Compound; Symmetry; Method; Remark; Formation enthalpy [eV atom⁻¹]; expt.
tin aluminum niobium oxide (Sn2AlNbO6); Pmm2; r2SCAN+rVV10; -; -2.32; -
layered LiCoO2; R-3m; RPA@r2SCAN; -; -1.68; formation enthalpy = -678.1 kJ/mol (powder, 298 K, high-temperature oxide melt drop solution calorimetry)
ordered HgS0.25Se0.75; Pm; r²SCAN; -; -0.24; -
ordered Sn0.8Ge0.2Se; I4; HSE06; -; -0.34; -
Cu3TaSe2STe; Cm; r2SCAN+D3(BJ); doubtful: it includes the strain energy of another functional's geometry; -0.53; -
Co2Al2SiGe; Imma; r2SCAN+rVV10; -; -0.34; -
intermetallic RhPdZnGa; F-43m; PBEsol; -; -0.61; -
intermetallic LaAuAl5; P4/mmm; LDA; -; -0.36; -
magnesium hafnium arsenide (MgHfAs2); R-3m; HSE06; -; -0.91; -
calcium ruthenium cobalt silicide (CaRuCoSi2); I-4m2; LDA; -; -0.73; -
Nb2C; Pnnm; rev-vdW-DF2; -; -0.57; Nb2C (phase not stated): formation enthalpy = -190 kJ/mol (298 K)
half-Heusler TiRhBi; -; r²SCAN; -; -0.60; -
ZrSn3TeSe7; Pm; rVV10; -; -0.47; -
intermetallic LaZr2Ir2; I4/mmm; HSE06; -; -0.88; -
intermetallic TaNb2Mo5; I4/mmm; r2SCAN+SOC; -; -0.13; -
magnesium cadmium zinc selenide (MgCdZn2Se4); I-42m; HSE06; -; -0.97; -